* rhombohedral Ba5MgSc2Mo2O15 (R-3m): HSE06 volume 13.6 Å3/atom
* orthorhombic Pt2GaGe (Pmn21): r2SCAN volume 16.1 Å3/atom
* orthorhombic K2SiP2 (Ibam): HSE06 volume 27.3 Å3/atom
* tetragonal NaCo4Al2Te2 (P4/mmm): r2SCAN volume 17.0 Å3/atom
* rhombohedral PbGd15O24 (R-3): r2SCAN volume 15.8 Å3/atom
* tetragonal Ti3TaC4 (I4/mmm): r2SCAN volume 10.4 Å3/atom
* orthorhombic ordered Sn0.5Ge0.5Se (Pmc21): vdW-DF3-opt2 volume 25.1 Å3/atom
* orthorhombic Mg3In4 (Cmmm): r2SCAN+rVV10 volume 22.8 Å3/atom
* rhombohedral CaCdHf2O6 (R-3): r2SCAN volume 13.3 Å3/atom
* cubic Sc2V2O7 (Fd-3m): HSE06 volume 10.3 Å3/atom
* Li2Fe3Ir8Al3 (Pm-3m): r2SCAN volume 13.1 Å3/atom
* Eu2BiO (I4/mcm): r2SCAN+rVV10 volume 26.1 Å3/atom
* TiW2B4 (Pmma): r2SCAN volume 9.5 Å3/atom
* monoclinic GdAg2RhC16N12 (Pm): r2SCAN+rVV10 volume 15.4 Å3/atom
* orthorhombic GaCr2O5 (Cmcm): r2SCAN+rVV10 volume 10.7 Å3/atom
* Sc2WC2Br (P63/mmc): r2SCAN volume 14.2 Å3/atom
* monoclinic ScAg3Hg2 (C2/m): r2SCAN volume 19.4 Å3/atom
* Fe5Al4O2N3 (P-4m2): r2SCAN volume 11.5 Å3/atom
* monoclinic ordered NiGe0.75Si0.25 (P21/m): r2SCAN+rVV10 volume 12.8 Å3/atom
* cubic CaO2 (Pa-3): r2SCAN+rVV10 volume 13.1 Å3/atom
* monoclinic Sr2MgTeO6 (C2/m): r2SCAN volume 12.4 Å3/atom
* Zn2ScTi2TaO10 (P21/c): r2SCAN volume 12.1 Å3/atom
* Ta2MnCo3 (R-3m): r2SCAN volume 12.8 Å3/atom
* petedunnite (CaZnSi2O6) (C2/c): r2SCAN volume 11.1 Å3/atom [experiment: volume = 11.18 Å³/atom (diffraction)]